Computed values

Q: What does HISS give for CuPt (Pm-3m) (remark: without LO-TO splitting)?
A: The top zone-centre optical mode is 218 cm^-1.

Q: What does PBEsol give for AuNiTi2 (P4mm)?
A: The electron-phonon resistivity at 300 K is 22.3 μΩ cm.

Task: estimate the HSE06 result for CuCdLa2Si2 (P-6m2).
Answer: K0 73 GPa

Task: estimate the r2SCAN result for Zn2KBS3Cl2 (R32).
Answer: lowest q = 0 optical phonon frequency ν_opt (minus sign if imaginary) -29.81 cm^-1, mean electronic dielectric constant ε∞ 3.655, polarization-averaged long-wavelength refractive index 1.912 and optical anisotropy Δn (ne − no) -0.248

Q: What does PET-MAD-S 1.6+D3(BJ) (machine-learned potential) give for fluorite ThO2 (ε_[111] = -1.5%, uniaxial)?
A: The directionally averaged lattice thermal conductivity κL at 300 K is 13.56 W m-1 K-1, the lattice thermal conductivity κ⊥ (normal to c) at 300 K is 12.86 W m-1 K-1, the lattice thermal conductivity parallel to c (300 K) is 14.97 W m-1 K-1 and the directionally averaged lattice thermal conductivity at 300 K without isotope scattering is 13.57 W m-1 K-1.
Experiment gives unstrained ThO2 (Fm-3m) a thermal conductivity of 14 W/(m K) (300 K) and a thermal conductivity of 15.4 W/(m K) (polycrystal, 93.7% dense, 300 K, quoted from Moore and McElroy). Experiment gives unstrained ThO2 (cubic, Fm-3m) a thermal conductivity of 10 W/(m K) (ceramic, 293 K).

Task: estimate the rSCAN result for Co3VS4 (P-43m) (fixed VCo3Se4 cell).
Answer: calculated bandgap 0.00 eV

Task: estimate the r2SCAN result for ordered Ge0.5Si0.5O2 (Cmmm) (under +4.5% shear between [001] and [100]).
Answer: average nearest-neighbor distance 1.799 Å, smallest first-neighbour distance of silicon 1.793 Å and maximum first-shell Si–neighbour separation r_max 1.795 Å

Q: What does PBEsol give for ordered Sn0.1Si0.4Ge0.5 (R3m)?
A: The lowest q = 0 optical phonon frequency ν_opt (minus sign if imaginary) is 41.55 cm^-1.

Q: What does r2SCAN give for Li2LuYSe4 (P2/m) (remark: doubtful)?
A: The electron effective mass is 0.44 mₑ.

Task: estimate the r²SCAN+D3(BJ) result for AlZn2Rh4Ti (P4/mmm).
Answer: mean atomic volume 13.3 A^3/atom

Task: estimate the r2SCAN result for MgHgSe2 (P-4m2).
Answer: mean atomic volume 27.8 A^3/atom

Task: estimate the PET-OMat-S (machine-learned potential) result for Ga6AuLa (P4/mmm) (under biaxial strain of +2% in the (100) plane).
Answer: total energy per atom referenced to zero strain 3.717 meV per atom and average in-plane stress (tensile positive) 1.445 GPa